Computed values

[r2SCAN+U] Ba2YMoO6 (Immm): calculated density = 6.20 g cm⁻³, energy above the lowest-energy combination of other phases = -34 meV per atom
[rev-vdW-DF2] Cs₂Ta₃O₅Cl₇ (Amm2, orthorhombic), spin polarization neglected: volume per atom = 23.7 Å^3/atom
[DFT (r2SCAN)] NpPt₂Si₂ (I4/mmm, tetragonal): calculated density = 12.69 g cm⁻³, energy above the lowest-energy combination of other phases = 65 meV per atom, E_coh per atom = 5.97 eV per atom, D(EF) = 0.42 per eV per atom
[r2SCAN+U] Ra₂FeRuO₆ (R3m, rhombohedral): total magnetic moment per atom = 0.00 Bohr magnetons per atom
[DFT-PBE] KMnCrS₄ (P2₁/m, monoclinic): total magnetic moment per atom = 0.43 Bohr magnetons per atom
[PBEsol+U+V] BaCuFeS₃ (Ama2, orthorhombic), element: Fe: mean U_LR = 6.15 eV, average intersite interaction V with the ligands from linear-response theory = 0.63 eV, d-orbital contribution to the valence band maximum from PBEsol+U+V = 39 %
[PBEsol with Hubbard-I f levels] SmZn2Al2 (I4/mmm): calculated electronic gap Eg in the Hubbard-I treatment, where it is closed or a 4f state defines it = 0.0 eV
[DFT-PBE] Mg2PtCuIn2 (C2): total magnetic moment per atom = 0.00 Bohr magnetons per atom
[DFT (r2SCAN)] Hg₃WO₆ (R-3, rhombohedral): total magnetic moment per atom = 0.00 Bohr magnetons per atom
[DFT (r2SCAN)] CoRh₂Zn (P4/mmm, tetragonal): calculated density = 10.39 g cm⁻³, energy above the lowest-energy combination of other phases = 6 meV per atom, E_coh per atom = 4.49 eV per atom, D(EF) = 0.62 per eV per atom
[vdW-DF3-opt2] Tl₂OCl₃ (P-3m1, trigonal): volume per atom = 24.3 Å^3/atom
[DFT (r2SCAN)] Sr2YNbO6 (Fm-3m): enthalpy of formation = -3.32 eV per atom
[DFT (r2SCAN)] EuYB2O6 (Fm-3m): total magnetic moment per atom = 0.60 Bohr magnetons per atom
[r2SCAN+rVV10] La₂Os₂I (P-3m1, trigonal): total magnetic moment per atom = 0.00 Bohr magnetons per atom
[DFT (r2SCAN)] arsenic (Pmma, orthorhombic): volume per atom = 27.6 Å^3/atom; vs experimental value: As (R-3m): volume = 21.33 Å³/atom (78 K, diffraction)
[DFT (r2SCAN)] BaP2N4 (Imm2): enthalpy of formation = -1.00 eV per atom
[DFT (r2SCAN)] CoNiAl (P-3m1, trigonal): enthalpy of formation = -0.39 eV per atom
[r2SCAN+rVV10] BeFe4S5 (P4/n): total magnetic moment per atom = 0.00 Bohr magnetons per atom
[DFT (r2SCAN)] LiMn₂CuAs₂ (P-4m2, tetragonal): calculated density = 5.37 g cm⁻³, E_coh per atom = 3.40 eV per atom
[DFT (r2SCAN)] Rh₉Cu (R-3m, rhombohedral): volume per atom = 13.6 Å^3/atom
[r2SCAN+U] CeYSc₂O₆ (Pmn2₁, orthorhombic): volume per atom = 12.7 Å^3/atom
[r2SCAN+rVV10] mercury(II) sulfide (Pnma, orthorhombic): frequency of the lowest-lying optic mode at the zone centre = 28 cm^-1, maximum phonon frequency ω_max at Γ (with NAC) = 364 cm^-1
[r2SCAN+rVV10] Heusler Ru₂TiSi: calculated density = 8.78 g cm⁻³, energy above the lowest-energy combination of other phases = -141 meV per atom, E_coh per atom = 6.76 eV per atom
[r2SCANh] Mg₄TeSe₃ (P6₃mc, hexagonal): calculated minimum direct band gap = 3.66 eV, calculated electronic band gap Eg with SOC included = 3.48 eV, calculated density = 3.43 g cm⁻³, energy above the lowest-energy combination of other phases = 11 meV per atom
[r2SCAN+U] Li₄FeO₅ (P-1, triclinic): calculated density = 3.26 g cm⁻³, energy above the lowest-energy combination of other phases = 67 meV per atom
[DFT (r2SCAN)] TlV2O5 (P4/n): volume per atom = 17.4 Å^3/atom
[hybrid DFT (HSE06)] CuNbO₃ (C2/m, monoclinic): calculated minimum direct band gap = 2.25 eV; vs experimental value: smallest direct gap = 2.09 eV (powder, diffuse reflectance)
[DFT-PBE] Co₃CuN (Pm-3m, cubic): total magnetic moment per atom = 0.85 Bohr magnetons per atom
[DFT-PBE] sodium perchlorate (I-4, tetragonal): calculated minimum direct band gap = 5.55 eV
[DFT (r2SCAN)] RbTcClF₄ (Ima2, orthorhombic): volume per atom = 20.2 Å^3/atom
[DFT (r2SCAN)] K₉Pb (P-6m2, hexagonal): largest site-resolved magnetic moment = 0.13 μB, magnetisation μ0M = 0.01 T, spin polarization ratio at the Fermi energy (absolute value) = 13 %, min(E_non-FM) − EFM = 23 meV per magnetic atom
[DFT-PBE] V₂ZnC (P6₃/mmc, hexagonal): modulus of rigidity (G) = 105 GPa, Young's modulus = 258 GPa